DFT results

Q: What does optB86b-vdW give for V<sub>Te</sub><sup>×</sup> (site 1 of 4) in monoclinic Ge<sub>4</sub>STe<sub>3</sub> (Cm) (32-atom supercell)?
A: The calculated max. energy gap near E<sub>F</sub> is 0.360 eV and the calculated energy gap between occupied and unoccupied states is 0.360 eV.

Q: What does HSE06+D3(BJ) give for ZrSSe (Pm)?
A: The calculated max. energy gap near E<sub>F</sub> is 0.873 eV and the calculated energy gap between occupied and unoccupied states is 0.873 eV.
In experiments on ZrSSe (alloy, P-3m1), the band gap is 1.32 eV (optical absorption).

Task: estimate the hybrid DFT (HSE06) result for B<sub>Ge</sub> in orthorhombic ZnGePAs (I2<sub>1</sub>2<sub>1</sub>2<sub>1</sub>) (substituted fraction x = 1/8).
Answer: calculated max. energy gap near E<sub>F</sub> 1.623 eV and calculated energy gap between occupied and unoccupied states 0.000 eV

Q: What does hybrid DFT (HSE06) give for O<sub>F</sub> (site 2 of 2) in monoclinic Ag<sub>2</sub>MnF<sub>6</sub> (silver manganese fluoride) (C2/m) (5.56% O-doped) (remark: doubtful)?
A: The calculated max. energy gap near E<sub>F</sub> is 1.511 eV.

Q: What does hybrid DFT (HSE06) give for Na<sub>Mg</sub> in tetragonal MgVO<sub>2</sub> (magnesium vanadium oxide) (I4<sub>1</sub>/amd) (substituted fraction x = 1/8) (remark: doubtful: the k-mesh, or the interpolation on it, may be too coarse)?
A: The calculated max. energy gap near E<sub>F</sub> is 0.503 eV and the calculated energy gap between occupied and unoccupied states is 0.222 eV.

Q: What does HSE06+SOC give for orthorhombic MgCdTe<sub>2</sub> (magnesium cadmium telluride) (Pmc2<sub>1</sub>)?
A: The calculated max. energy gap near E<sub>F</sub> is 2.124 eV and the calculated energy gap between occupied and unoccupied states is 2.124 eV.

Q: What does DFT (r2SCAN) give for Hg substituting for In in YTl2InBr6 (R3) (1 in 4) (remark: doubtful: a missing or small moment may come from starting with too little spin, or none)?
A: The calculated max. energy gap near E<sub>F</sub> is 2.514 eV and the calculated energy gap between occupied and unoccupied states is 0.000 eV.

Q: What does hybrid DFT (HSE06) give for monoclinic BaSrSiO<sub>4</sub> (P2<sub>1</sub>/m)?
A: The calculated max. energy gap near E<sub>F</sub> is 6.209 eV and the calculated energy gap between occupied and unoccupied states is 6.209 eV.

Q: What does r²SCAN+rVV10 give for Mn<sub>As</sub> in β-arsenic tritelluride (substituted fraction x = 1/14)?
A: The calculated max. energy gap near E<sub>F</sub> is 0.344 eV and the calculated energy gap between occupied and unoccupied states is 0.000 eV.
Experiment gives undoped As2Te3 (amorphous) an optical gap of 0.83 eV (298 K, Tauc gap).

Task: estimate the PBE0 result for tetragonal Zr<sub>3</sub>SiO<sub>8</sub> (I-42m).
Answer: calculated max. energy gap near E<sub>F</sub> 6.464 eV and calculated energy gap between occupied and unoccupied states 6.464 eV

Task: estimate the CAM-B3LYP result for vacancy-ordered double perovskite rubidium hexachloroplatinate (Fm-3m).
Answer: calculated max. energy gap near E<sub>F</sub> 6.405 eV and calculated energy gap between occupied and unoccupied states 6.405 eV

Task: estimate the hybrid DFT (HSE06) result for HfTi3O8 (Cm).
Answer: calculated max. energy gap near E<sub>F</sub> 3.816 eV and calculated energy gap between occupied and unoccupied states 3.816 eV

Q: What does B3LYP give for W<sub>Sn</sub> in orthorhombic strontium stannate (Imma) (substituted fraction x = 1/6)?
A: The calculated max. energy gap near E<sub>F</sub> is 3.288 eV, the calculated energy gap between occupied and unoccupied states is 0.723 eV and the total spin moment per cell is 2 μ_B.
In the lab, undoped SrSnO3 (Pnma) shows a band gap of 4.16 eV.

Q: What does DFT (r2SCAN) give for Pt<sub>In</sub> in cubic indium germanate (Fd-3m) (substituted fraction x = 1/8)?
A: The calculated max. energy gap near E<sub>F</sub> is 1.209 eV and the calculated energy gap between occupied and unoccupied states is 1.209 eV.
Experimentally, undoped In2Ge2O7 (C2/m) has a band gap of 4.43 eV.

Task: estimate the hybrid DFT (HSE06) result for Sb<sub>Te</sub> (10-fold site) in tetragonal Tl<sub>4</sub>PbTe<sub>3</sub> (thallium lead telluride) (I4/mcm) (8.33% Sb-doped).
Answer: calculated max. energy gap near E<sub>F</sub> 0.479 eV and calculated energy gap between occupied and unoccupied states 0.000 eV
When undoped Tl4PbTe3 (tetragonal, I4/mcm) is measured, the band gap is 0.19 eV (single crystal, ellipsometry / UV-vis diffuse reflectance).

Q: What does DFT (r2SCAN) give for V<sub>Te</sub><sup>×</sup> in orthorhombic Rb<sub>2</sub>PbTe<sub>2</sub> (rubidium lead telluride) (Ibam) (30-atom supercell)?
A: The calculated max. energy gap near E<sub>F</sub> is 0.976 eV and the calculated energy gap between occupied and unoccupied states is 0.976 eV.

Task: estimate the PBE0 result for triclinic Ge<sub>7</sub>Si (P1).
Answer: calculated max. energy gap near E<sub>F</sub> 1.593 eV and calculated energy gap between occupied and unoccupied states 1.593 eV

Task: estimate the DFT (PBEsol) result for Sb<sub>Ag</sub><sup>×</sup> in rhombohedral Fr<sub>3</sub>K<sub>2</sub>AgSb<sub>2</sub> (francium potassium silver antimonide) (R-3m) (32-atom supercell) (remark: doubtful: the moment doesn't fit the electron count, so bands are partly filled on this k-mesh).
Answer: calculated max. energy gap near E<sub>F</sub> 0.303 eV and calculated energy gap between occupied and unoccupied states 0.000 eV

Q: What does hybrid DFT (HSE06) give for Cd<sub>Ga</sub> in monoclinic MgGaAlO<sub>4</sub> (magnesium gallium aluminum oxide) (C2/m) (substituted fraction x = 1/6)?
A: The calculated max. energy gap near E<sub>F</sub> is 4.113 eV, the calculated energy gap between occupied and unoccupied states is 0.746 eV, the total spin moment per cell is 1 μ_B and the maximum local spin moment is 0.407 μ_B.

Task: estimate the hybrid DFT (HSE06) result for V<sub>K</sub><sup>×</sup> in orthorhombic potassium aurate (Cmcm) (48-atom supercell).
Answer: calculated max. energy gap near E<sub>F</sub> 2.940 eV, calculated energy gap between occupied and unoccupied states 0.000 eV, total spin moment per cell 1 μ_B and maximum local spin moment 0.050 μ_B

Q: What does hybrid DFT (HSE06) give for Be<sub>Ge</sub> in tetragonal germania (substituted fraction x = 1/8)?
A: The calculated max. energy gap near E<sub>F</sub> is 2.922 eV, the total spin moment per cell is 2 μ_B and the maximum local spin moment is 0.261 μ_B.
In the lab, undoped GeO2 (rutile, P42/mnm) shows a band gap of 4.68 eV (10 K, optical absorption).

Task: estimate the DFT (r2SCAN) result for Lu<sub>W</sub> in tetragonal tungsten(VI) oxide (P4/nmm) (substituted fraction x = 1/8).
Answer: calculated max. energy gap near E<sub>F</sub> 1.478 eV and calculated energy gap between occupied and unoccupied states 0.000 eV
In experiments on undoped WO3 (phase not stated), the band gap is 2.7 eV (indirect, approximate).

Q: What does DFT (r2SCAN) give for In<sub>Zn</sub> in hexagonal Sr<sub>2</sub>Zn<sub>2</sub>Sb<sub>2</sub>O (P6<sub>3</sub>/mmc) (substituted fraction x = 1/12)?
A: The calculated max. energy gap near E<sub>F</sub> is 0.792 eV and the calculated energy gap between occupied and unoccupied states is 0.000 eV.

Q: What does MS-B86bl give for Al substituting for Cd in MgCdZn4S6 (R3) (1 in 4)?
A: The calculated max. energy gap near E<sub>F</sub> is 2.582 eV and the calculated energy gap between occupied and unoccupied states is 0.000 eV.

Q: What does hybrid DFT (HSE06) give for K2NaSbCl6 (R3)?
A: The calculated max. energy gap near E<sub>F</sub> is 4.196 eV and the calculated energy gap between occupied and unoccupied states is 4.196 eV.

Q: What does HISS give for V<sub>O</sub><sup>×</sup> (3-fold site) in monoclinic Ca<sub>2</sub>MnSbO<sub>6</sub> (C2/m) (40-atom supercell) (remark: not the ground state)?
A: The calculated max. energy gap near E<sub>F</sub> is 1.979 eV, the calculated energy gap between occupied and unoccupied states is 1.979 eV, the total spin moment per cell is 16 μ_B and the maximum local spin moment is 3.493 μ_B.

Q: What does DFT (PBEsol) give for P<sub>S</sub> (site 3 of 3) in hexagonal MgLa<sub>3</sub>AlS<sub>7</sub> (magnesium lanthanum aluminum sulfide) (P6<sub>3</sub>) (substituted fraction x = 1/14)?
A: The calculated max. energy gap near E<sub>F</sub> is 1.202 eV and the calculated energy gap between occupied and unoccupied states is 0.154 eV.

Task: estimate the GW (G₀W₀@r²SCAN) result for triclinic Sb<sub>6</sub>S<sub>2</sub>Se<sub>4</sub>Te<sub>3</sub> (P1).
Answer: calculated max. energy gap near E<sub>F</sub> 0.440 eV and calculated energy gap between occupied and unoccupied states 0.440 eV

Task: estimate the hybrid DFT (HSE06) result for Cr<sub>Ti</sub> in rutile titanium dioxide (P4<sub>2</sub>/mnm) (substituted fraction x = 1/8).
Answer: calculated max. energy gap near E<sub>F</sub> 1.960 eV, calculated energy gap between occupied and unoccupied states 1.960 eV, total spin moment per cell 2 μ_B and maximum local spin moment 1.714 μ_B
Experimentally, undoped TiO2 (rutile, P42/mnm) has a band gap of 3.0 eV (direct).

Task: estimate the hybrid DFT (HSE06) result for Ge<sub>O</sub> in wurtzite beryllium oxide (substituted fraction x = 1/24).
Answer: calculated max. energy gap near E<sub>F</sub> 3.805 eV, calculated energy gap between occupied and unoccupied states 1.893 eV and total spin moment per cell 2 μ_B
Measurements on undoped BeO (P63mc) find a band gap of 10.6 eV.

Q: What does HSEsol give for F<sub>O</sub> (next to 3 Na, 2 Ni and 1 Pb) in monoclinic Na<sub>2</sub>NiPbO<sub>4</sub> (sodium nickel lead oxide) (P2/m) (6.25% F-doped)?
A: The calculated max. energy gap near E<sub>F</sub> is 0.841 eV, the calculated energy gap between occupied and unoccupied states is 0.355 eV, the total spin moment per cell is 9 μ_B and the maximum local spin moment is 1.706 μ_B.

Q: What does GW (G₀W₀@r²SCAN) give for Re<sub>Ta</sub> in beta-lithium orthotantalate (substituted fraction x = 1/4) (remark: doubtful)?
A: The calculated max. energy gap near E<sub>F</sub> is 2.463 eV.
Measurements on undoped Li3TaO4 (C2/c) find a smallest direct gap of 4.85 eV (diffuse reflectance).